{"formula": "spinel MgRh2O4", "sg": "Fd-3m", "xc": "r2SCAN meta-GGA", "polycrystalline Poisson's ratio ν (Hill average)": 0.361, "v_L (polycrystal) [km s⁻¹]": 6.508, "transverse wave speed c_T in a polycrystalline solid [km s⁻¹]": 3.033, "θ_D from elastic constants [K]": 455.0}
{"formula": "WC-type NbN", "sg": "P-6m2, no. 187", "case": "under 10 GPa pressure", "xc": "PET-OMAD-S (machine-learned potential)", "V/N [Å^3/atom]": 10.3, "experiment": "NbN (P-6m2) at ambient pressure: volume 10.44 Å³/atom (diffraction)"}
{"formula": "Fe6CoPt", "sg": "P4/mmm, no. 123", "xc": "r2SCAN meta-GGA", "remark": "doubtful: it includes the strain energy of another functional's geometry", "formation energy [eV per atom]": -0.16}
{"formula": "MoPt2Ni3Si6", "sg": "P4mm, no. 99", "xc": "DFT (PBEsol)", "calculated band gap E_g [eV]": 0.00}
{"formula": "Sn2TaNb3Ge4Sb2", "sg": "I4mm, no. 107", "case": "fixed Bi2TaNb3Ge4Sb2 cell", "xc": "r²SCAN+rVV10", "density of states N(E) averaged over approximately E_F ± 0.4 eV [states/eV per atom]": 0.328}
{"formula": "tetragonal TlInTe2", "sg": "I4/mcm", "xc": "GLLB-SC", "effective mass of electrons [m0]": 0.19}
{"formula": "ordered Ge0.8125Sn0.1875", "sg": "Cm, no. 8", "xc": "DFT (PBEsol)", "V/N [Å^3/atom]": 24.9}
{"formula": "perovskite KZnF3", "sg": "Pm-3m, no. 221", "case": "uniaxially strained by -2.25% along [001], zero transverse strain", "xc": "DFT (PBEsol)", "effective mass of electrons [m0]": 0.44}